{"compound": "AuGa2", "space_group": "Fm-3m", "method": "rev-vdW-DF2", "average volume per atom [A^3/atom]": 19.6, "expt.": "volume 18.57 Å³/atom (diffraction)"}
{"compound": "antiperovskite BPbSc3", "method": "PBEsol", "average volume per atom [A^3/atom]": 19.9, "expt.": "volume 19.75 Å³/atom (diffraction)"}
{"compound": "Pb3Sn3WO12", "space_group": "R3", "method": "rSCAN", "remark": "doubtful: it includes the strain energy of another functional's geometry", "formation energy per atom [eV atom⁻¹]": -1.70}
{"compound": "AlIrRuTi", "space_group": "P4mm, #99", "system": "-1% strain applied along the [110] axis", "method": "r2SCAN", "average volume per atom [A^3/atom]": 14.0}
{"compound": "Al5Ba3Gd2Sn", "space_group": "P-6m2, #187", "method": "PBE+U", "average volume per atom [A^3/atom]": 29.5}
{"compound": "NbS2 (niobium disulfide)", "system": "two-dimensional (2D) nanosheet", "method": "SevenNet-0 (machine-learned potential)", "mean in-plane stiffness (2D Young's modulus) [N/m]": 72.75}
{"compound": "AlAs3BGa", "space_group": "P3m1, #156", "system": "(0001) plane strained biaxially by -0.8%", "method": "LDA", "E(ε) − E(0) [meV/atom]": 1.407, "mean in-plane normal stress in the tension-positive convention [GPa]": -1.467}
{"compound": "ordered Si0.5Sn0.5", "space_group": "Fm-3m, #225", "method": "r2SCAN", "remark": "doubtful: it includes the strain energy of another functional's geometry", "formation energy per atom [eV atom⁻¹]": 0.44}
{"compound": "BiSbSeTe2", "system": "two-dimensional (2D) nanosheet", "method": "HSEsol", "calculated VBM–CBM gap [eV]": 1.05}
{"compound": "TaSbO5", "space_group": "P2/m", "system": "+2.4% biaxial strain in the (001) plane, other dimensions held", "method": "PBE", "mean nearest-neighbor separation [Å]": 1.974, "minimum first-shell distance around O [Å]": 1.921, "largest O–ligand distance in the first coordination shell [Å]": 2.257}
{"compound": "ordered Ta0.5Nb0.5Ru3", "space_group": "P4/mmm, #123", "system": "-0.75% strain applied along the [100] axis", "method": "r2SCAN", "lattice constant c [Å]": 7.749, "volumetric mass density [g/cm³]": 12.57, "mean nearest-neighbor separation [Å]": 2.732, "minimum first-shell distance around Ru [Å]": 2.732, "largest Ru–ligand distance in the first coordination shell [Å]": 2.747, "mean lateral strain ε_lat [%]": 0.288}
{"compound": "ordered Cd0.5Zn0.5O", "space_group": "P3m1, #156", "method": "SevenNet-0 (machine-learned potential)", "bulk modulus [GPa]": 107}